Calculated properties

We ran DFT (PBEsol) on a sheet of TaSe2 and found that its lattice parameter a is 3.421 Å, its mean NN distance is 2.587 Å, its out-of-plane distance between the outermost atoms is 3.341 Å, its shortest Se–neighbor distance in the first coordination shell is 2.587 Å and its largest Se–ligand distance in the first coordination shell is 2.587 Å. We ran DFT (PBEsol) on MnFePd3Ni3 in P4mm (under biaxial strain of -1% in the (001) plane) and found that its lattice parameter a is 3.688 Å, its unit cell dimension c is 7.308 Å, its ρ_calc is 10.13 g/cm3, its mean NN distance is 2.515 Å, its shortest Ni–neighbor distance in the first coordination shell is 2.428 Å and its largest Ni–ligand distance in the first coordination shell is 2.608 Å. When Na2Fe2F7 in Imm2 is calculated with PBE+U, the lattice parameter a is 7.334 Å, the lattice constant b is 10.67 Å and the unit cell dimension c is 7.668 Å. When Ni4SiGe3 in Cm (-2.4% uniaxial strain along [100]) is calculated with DFT (PBEsol), the lattice parameter a is 11.28 Å, the lattice constant b is 3.746 Å, the unit cell dimension c is 4.899 Å, the ρ_calc is 7.856 g/cm3, the mean NN distance is 2.373 Å and the shortest Si–neighbor distance in the first coordination shell is 2.327 Å. When low kalsilite (KAlSiO4) (under biaxial strain of -2% in the (0001) plane) is calculated with DFT (PBEsol), the lattice parameter a is 5.055 Å, the unit cell dimension c is 8.866 Å, the ρ_calc is 2.677 g/cm3, the mean NN distance is 1.823 Å, the shortest O–neighbor distance in the first coordination shell is 1.629 Å and the largest O–ligand distance in the first coordination shell is 1.746 Å. As measured, unstrained KAlSiO4 (P63) has a = 5.161, c = 8.693 Å (diffraction). As measured, unstrained KAlSiO4 (kalsilite, hexagonal, P63) has a density of 2.61 g/cm³ (specific gravity of mineral). When ordered BaZr0.5Ti0.5O3 in Pmm2 is calculated with DFT (PBE), the lattice parameter a is 4.137 Å, the lattice constant b is 8.173 Å, the unit cell dimension c is 4.218 Å, the ρ_calc is 5.934 g/cm3 and the mean NN distance is 2.150 Å. When Ti3NbB4 in Pm (under biaxial strain of -3.6% in the (010) plane) is calculated with DFT (PBE), the lattice parameter a is 4.447 Å, the lattice constant b is 3.117 Å, the unit cell dimension c is 5.917 Å, the ρ_calc is 5.664 g/cm3, the mean NN distance is 2.077 Å and the shortest Nb–neighbor distance in the first coordination shell is 2.330 Å. When Pb3S2Se in I4/mmm (+1% biaxial strain in the (001) plane) is calculated with DFT (PBEsol), the lattice parameter a is 4.267 Å, the unit cell dimension c is 17.87 Å, the ρ_calc is 7.804 g/cm3, the mean NN distance is 2.946 Å, the shortest Se–neighbor distance in the first coordination shell is 3.018 Å and the largest Se–ligand distance in the first coordination shell is 3.037 Å. When 2H-tungsten diselenide in P63/mmc (under biaxial strain of +1.5% in the (0001) plane) is calculated with PBE+D3(BJ), the lattice parameter a is 3.330 Å, the unit cell dimension c is 12.72 Å, the ρ_calc is 9.296 g/cm3, the mean NN distance is 2.545 Å, the shortest Se–neighbor distance in the first coordination shell is 2.545 Å and the largest Se–ligand distance in the first coordination shell is 2.545 Å. As measured, unstrained WSe2 (2H, P63/mmc) has a = 3.282, c = 12.937 Å. As measured, unstrained WSe2 (hexagonal, P63/mmc) has a density of 9 g/cm³. We ran DFT (PBE) on Ta3S4 in C2/m (ε_[100] = -1%, uniaxial) and found that its lattice parameter a is 13.45 Å, its lattice constant b is 3.252 Å, its unit cell dimension c is 6.094 Å, its ρ_calc is 9.130 g/cm3, its mean NN distance is 2.480 Å and its shortest Ta–neighbor distance in the first coordination shell is 2.458 Å. When hcp Pt in P63/mmc is calculated with DFT (PBE), the lattice parameter a is 2.761 Å, the unit cell dimension c is 4.764 Å, the ρ_calc is 20.59 g/cm3 and the mean NN distance is 2.761 Å. Measurements on Pt (fcc, Fm-3m) find a density of 21.4 g/cm³ (293 K). We ran DFT (PBE) on VNbN2 in P-6m2 (+2% biaxial strain in the (11-20) plane) and found that its lattice parameter a is 2.929 Å, its unit cell dimension c is 5.468 Å, its ρ_calc is 7.141 g/cm3, its mean NN distance is 2.131 Å, its shortest N–neighbor distance in the first coordination shell is 2.107 Å and its largest N–ligand distance in the first coordination shell is 2.225 Å. We ran DFT (PBEsol) on InAlN2 in Pmn21 and found that its lattice parameter a is 3.296 Å, its lattice constant b is 5.844 Å, its unit cell dimension c is 5.289 Å, its ρ_calc is 5.536 g/cm3 and its mean NN distance is 1.948 Å. When TaMoSe2Te2 in P-6m2 (ε_[1-100] = -2.4%, uniaxial) is calculated with rev-vdW-DF2, the lattice parameter a is 3.428 Å, the unit cell dimension c is 13.54 Å, the ρ_calc is 8.195 g/cm3, the mean NN distance is 2.653 Å, the shortest Mo–neighbor distance in the first coordination shell is 2.712 Å and the largest Mo–ligand distance in the first coordination shell is 2.728 Å. When ordered Ta0.25Nb0.75C in C2/m is calculated with r2SCAN meta-GGA, the lattice parameter a is 10.50 Å, the lattice constant b is 3.166 Å, the unit cell dimension c is 5.485 Å, the ρ_calc is 9.388 g/cm3, the mean NN distance is 2.232 Å and the conventional unit-cell parameter β is 100.0 °. When Cs2SnBrI5 in I4mm (under biaxial strain of -1.2% in the (001) plane) is calculated with DFT (PBEsol), the lattice parameter a is 8.027 Å, the unit cell dimension c is 11.57 Å, the ρ_calc is 4.894 g/cm3, the mean NN distance is 3.071 Å, the shortest Br–neighbor distance in the first coordination shell is 2.650 Å and the largest Br–ligand distance in the first coordination shell is 2.650 Å.